With PBE+D3(BJ), we obtain for CrB-type CaSi an electronic DOS in a window of about ±0.2 eV centered on the Fermi energy of 0.447 states/eV per atom and a mean carrier speed at the Fermi energy of 3.774 10⁵ m/s. With PET-OMAD-S (machine-learned potential), we obtain for 3C-SiC (ε_[001] = +1%, uniaxial) an energy difference ΔE with respect to the unstrained lattice of 0.996 meV/atom and a tension-positive uniaxial stress of 3.075 GPa. With r²SCAN, we obtain for ZnTe (-1.5% (001) biaxial strain) a calculated smallest direct gap of 1.875 eV. In experiments on unstrained ZnTe (cubic, F-43m), the band gap is 2.26 eV (300 K). With GGA-PBEsol, we obtain for Na3As-type Li₃P (remark: without LO-TO splitting) a highest Γ-point phonon frequency of 492 1/cm. With GGA-PBE, we obtain for ordered Cs₀.₂₅Rb₀.₇₅Br (space group Pm-3m, no. 221) an arithmetic mean of the Voigt and Reuss shear moduli of 5.94 GPa, a VRH Young's modulus of 15.19 GPa, a highest Γ-point phonon frequency of the simulation cell of 90.24 1/cm, an alloy formation enthalpy from the Fm-3m parent compounds RbBr and CsBr of 7.704 meV/atom, a Poisson's ratio (Voigt–Reuss–Hill average) of 0.279 and a longitudinal sound velocity vl (polycrystalline) of 2.442 km/s. Calculations on hexagonal close-packed Y with PET-OMat-S (machine-learned potential) (remark: without LO-TO splitting) yield a highest Γ-point phonon frequency of 141 1/cm. With GGA-PBEsol, we obtain for 3R-InAgO₂ (pressure: 4 GPa) an a-axis lattice constant of 3.230 Å, a lattice parameter c of 18.76 Å, a volumetric mass density of 7.486 g/cm^3, a mean nearest-neighbour distance of 2.075 Å, a minimum first-shell distance around O of 2.049 Å and a maximum first-shell bond length around oxygen of 2.154 Å. In experiments on InAgO2 (3-layer polytype, R-3m) at ambient pressure, a = 3.276, c = 18.875 Å (powder X-ray diffraction). Calculations on rocksalt TaC (space group Fm-3m, no. 225) (pressure: 4 GPa) with DFT-LDA yield a volume per atom of 10.6 Å3/atom. In the lab, TaC (Fm-3m) at ambient pressure shows a volume of 11.04 Å³/atom (diffraction). Calculations on Ag₃Ni (space group P-6m2, no. 187) with PET-OMat-S (machine-learned potential) (remark: without LO-TO splitting) yield a highest Γ-point phonon frequency of 214 1/cm. With AM05, we obtain for GaP an average electron effective mass of 0.31 m_e. Measurements on it find an electron mass of 0.35 m_e (zincblende, X minimum). Calculations on rocksalt BaSe (space group Fm-3m, no. 225) with GGA-PBEsol yield an arithmetic mean of the Voigt and Reuss shear moduli of 22.79 GPa, a VRH Young's modulus of 57.55 GPa, a C11 of 93.53 GPa, a C12 of 13.78 GPa and a C44 of 15.39 GPa. Calculations on Ga2AlAs3 (space group I-4m2) with PBE0 yield a calculated smallest direct gap of 2.273 eV.